Calculated properties

At the PBEsol+SOC level, BiLi₂K (Pmmn) (remark: doubtful: the gap is so narrow that the bands may be crossed or inverted) shows a theoretical band gap of 0.04 eV.
At the WC level, Ca₂TeCl₂ (P3̄m1) shows a volume of 27.2 Å³ per atom.
According to DFT-LDA, KSe (P6₃/mmc) (remark: without LO-TO splitting) has a highest zone-center phonon of 255 cm⁻¹.
In the lab, LaCo2B2 (I4/mmm) at ambient pressure shows a band gap of 0 eV (metallic, no gap). According to r2SCAN meta-GGA, LaCo2B2 (I4/mmm) (at 3 GPa) has a theoretical band gap of 0.00 eV.
At the r2SCAN meta-GGA level, CdMgGe₂P₄ (I4̄) shows a formation energy of -0.29 eV per atom.
When unstrained Ba (Im-3m) is measured, the density is 3.65 g/cm³ (293 K). According to r2SCAN meta-GGA, Ba (Im3̄m) (biaxially strained by -3% in the (001) plane) has a density of 3.600 g/cm³, a mean distance to the nearest neighbour of 4.353 Å, a shortest distance from Ba to its first shell of neighbours of 4.353 Å, a longest distance from Ba to its first shell of neighbours of 4.353 Å and a strain normal to the (001) plane of 3.351 %.
At the r2SCAN meta-GGA level, Ba2CdO3 (P-3m1) shows a volume of 18.1 Å³ per atom.
At the r2SCAN+D3(BJ) level, KRb₄H₅ (R3̄m) (biaxially strained by -2% in the (0001) plane) shows a mean electronic relative permittivity of 2.656, a long-wavelength refractive index (mean over directions) of 1.630 and a birefringence (extraordinary less ordinary index) of 0.003.
According to DFT (PBEsol), CdAs₂ (P4₃2₁2) has a volume of 26.9 Å³ per atom.
According to HLE17, InZnAgTe₂Se (P1) (remark: doubtful) has a hole mass (harmonic mean over directions) of 0.839 m_e.
According to HSE06 hybrid DFT, YCdKF₆ (P312) has a bulk modulus of 26 GPa.
At the EAM (force field) level, Ag₈Pt (I4/mmm) shows a lowest optical phonon at the zone centre (negative if imaginary) of 75.34 cm⁻¹.
At the r2SCAN meta-GGA level, AgTiB (Cmcm) (biaxially strained by -1.2% in the (100) plane) shows a lowest optical phonon at the zone centre (negative if imaginary) of 147.7 cm⁻¹.
At the r2SCAN meta-GGA level, SnNaAs (P3m1) shows an electron effective mass of 0.24 electron masses.
According to r2SCAN meta-GGA, LaCl₂I (R3̄m) (remark: doubtful: it includes the strain energy of another functional's geometry) has a formation energy of -2.38 eV per atom.
At the DFT (PBEsol) level, Zr₃MgN (Pmmm) shows a lowest optical phonon at the zone centre (negative if imaginary) of 132.3 cm⁻¹.
According to r2SCAN-L, Cd2ZnSe2Te (P3m1) (remark: doubtful: it includes the strain energy of another functional's geometry) has a formation energy of -0.66 eV per atom.
At the r2SCAN meta-GGA level, Cu₃Ni₂Pt (P6̄m2) shows a density of states within about 0.2 eV of the Fermi level of 0.705 states/eV per atom.
At the r2SCANh level, SnPb₂Mg₂S₅ (R3m) (pressure: 1 GPa) shows a theoretical band gap of 0.84 eV.
At the PET-OMat-S (machine-learned potential) level, In3GaN4 (R3m) shows a mean lattice thermal conductivity at 300 K of 46.56 W/(m K), a lattice thermal conductivity across the c axis at 300 K of 51.19 W/(m K) and a mean lattice thermal conductivity at 300 K with a single isotope of each element of 47.39 W/(m K).
Experiment gives unstrained MoAs2 (C2) a volume of 16.77 Å³/atom (diffraction). According to HISS, MoAs₂ (C2/m) (biaxially strained by +0.8% in the (001) plane) has a volume of 16.5 Å³ per atom.
At the HSE06 hybrid DFT level, CdSO₄ (Cmcm) shows a theoretical smallest direct gap of 5.633 eV.
According to r2SCAN meta-GGA, Ga₃In₃N₂P₂As₂ (P1) has a density of 5.503 g/cm³, a mean distance to the nearest neighbour of 2.194 Å, a lattice constant a of 6.566 Å, a lattice constant b of 6.576 Å, a lattice constant c of 6.715 Å and a mean distance from Ga to its nearest neighbour of 2.053 Å.
At the HLE16 level, wurtzite MgTe (P6₃mc) (uniaxial strain ε = -1% along [112̄0]) shows a mean electronic relative permittivity of 4.312 and a long-wavelength refractive index (mean over directions) of 2.076.